Computed values

V$_{6}$WMn (Cmmm) by PET-OMat-S (machine-learned potential) -> volume 13.4 Å³ per atom
Re$_{3}$Pt$_{12}$Cu (P4/mmm) by HSE -> volume 14.8 Å³ per atom
Be$_{3}$HgTe$_{4}$ (P$\bar{4}$3m) by GFN1-xTB (tight binding) -> volume 23.8 Å³ per atom
Fe$_{2}$CoPt$_{2}$Ni$_{3}$ (Pmmm) by MACE-MPA-0 (machine-learned potential) -> volume 12.6 Å³ per atom
Li$_{2}$GeO$_{3}$ (Cc) by SevenNet-l3i5 (machine-learned potential) -> volume 11.1 Å³ per atom [observed: Li2GeO3 (Cmc21): volume 10.66 Å³/atom (diffraction)]
Cs$_{3}$OsS$_{4}$ (I4/mmm) by r²SCAN -> volume 33.6 Å³ per atom
HfZrGe$_{2}$O$_{8}$ (P$\bar{4}$2m) by SevenNet-l3i5 (machine-learned potential) -> volume 11.0 Å³ per atom
C$_{2}$H$_{4}$Sb$_{4}$ (P2$_{1}$/c) by rVV10 -> volume 18.6 Å³ per atom
CMn2 (P-3m1) by MS0 -> volume 10.2 Å³ per atom
Ta3NbW2Pt2 (Pmm2) by r²SCAN -> volume 16.8 Å³ per atom
Ca$_{6}$In$_{2}$O (Fm$\bar{3}$m) by GGA-PBEsol -> volume 26.6 Å³ per atom
PdNi$_{2}$Ge$_{4}$ (R$\bar{3}$m) by GGA-PBEsol -> volume 15.0 Å³ per atom